DFT results

Hf₃S₄Te₂ [P3̄m1] was studied in rVV10, where its elastic constant C33 equals 41.26 GPa, its elastic constant C44 equals 9.64 GPa and its ν_VRH equals 0.247.
Within PBEsol, In3Al2AsSb4 [R3m] (remark: without LO-TO splitting) is found to have a maximum zone-center phonon frequency (no LO-TO splitting) of 343 1/cm.
Within PET-OMat-S (machine-learned potential), Al₃B₄N₇ [R3m] (P = 2.5 GPa) is found to have an average κL at room temperature of 48.52 W/m·K, a κL perpendicular to c at room temperature of 48.75 W/m·K, a κL,c(300 K) of 48.06 W/m·K and an isotropic average of the lattice thermal conductivity tensor at room temperature in the absence of isotopic disorder of 49.61 W/m·K.
Within r2SCAN+D3(BJ)-ATM, tetragonal SZO is found to have a heat of formation of -3.63 eV atom⁻¹. Experiment gives SrZrO3 (Pnma) a formation enthalpy of -1767.3 kJ/mol (298 K).
Within PET-OMat-S (machine-learned potential), InGa₃As₂Sb₂ [R3m] (+3% biaxial strain in (112̄0), no Poisson relaxation) (remark: without LO-TO splitting) is found to have a maximum zone-center phonon frequency (no LO-TO splitting) of 222 1/cm.
Within GW (G₀W₀@PBEsol), 1T-tantalum(IV) sulfide is found to have a DOS within ~0.2 eV of EF of 0.478 states/eV per atom and a mean magnitude of the group velocity on the Fermi surface of 5.499 10⁵ m/s.
LiC [Immm] was studied in WC, where its volume per atom equals 11.7 A^3/atom. In experiments on LiC (Immm), the volume is 11.99 Å³/atom (diffraction).
Nb₇Pt [P4/mmm] was studied in HSE06, where its incompressibility equals 203 GPa.
Within revM06, Sr₂MnSnO₆ [I4/m] is found to have a calculated bandgap of 3.69 eV.
CaYPd4In2 [P-6m2] was studied in MACE-MPA-0 (machine-learned potential), where its heat of formation equals -0.75 eV atom⁻¹.
Within r2SCAN+SOC, ordered P₂Se₀.₅Te₂.₅ [C2/m] (remark: doubtful) is found to have a DOS within ~0.2 eV of EF of 0.355 states/eV per atom.
Within r2SCAN+SOC, TiNb₂Al₉ [Fmmm] (P = 2.5 GPa) is found to have a calculated bandgap of 0.00 eV.
Within PET-MAD-S 1.6 (machine-learned potential), Cu₂InBTe₄ [I4̄] is found to have an incompressibility of 57 GPa.
Within HSE06, NaAlSe₂ [C2/c] is found to have a heat of formation of -1.18 eV atom⁻¹.
MoNi₂ [Fd3̄m] was studied in HSEsol (remark: doubtful: a missing or small moment may come from starting with too little spin, or none; without LO-TO splitting), where its maximum zone-center phonon frequency (no LO-TO splitting) equals 427 1/cm.
TiTaCuC [R3m] (in the unit cell of TiTaAuC) was studied in PBEsol, where its resistivity–mean free path product in the basal plane equals 25.02 10⁻¹⁶ Ω m² and its bulk resistivity × MFP, c direction equals 40.40 10⁻¹⁶ Ω m².